According to PBE, the (010) surface of O8 Ti3 Zr1 [Cmmm, orthorhombic] (t_film = 10.0 Å) has a mean distance to the nearest neighbour of 1.924 Å, a distance between the film's outermost nuclei of 9.087 Å and a shortest distance between two atoms of 1.841 Å.

At the LDA level, the (110) surface of La1 O1 S1 [Cmce, orthorhombic] (t_film = 8.1 Å) shows a calculated band gap of 1.82 eV. Experimentally, La1 O1 S1 (Cmce) has an optical gap of 2.56 eV (the onset of absorption within the sulphur pairs, at an unstated temperature, by diffuse reflectance, on a powder).

At the MACE-MPA-0 (machine-learned potential) level, B2 AlCo [Pm-3m] (remark: doubtful: the cell and its end members may not have kept one structure) shows an energy of mixing from Al and Co in the Fm-3m structure of -613.2 meV/atom.

At the PET-OMat-S (machine-learned potential) level, Ge3 Si1 [R3m, rhombohedral] shows a volume of 22.9 Å³ per atom.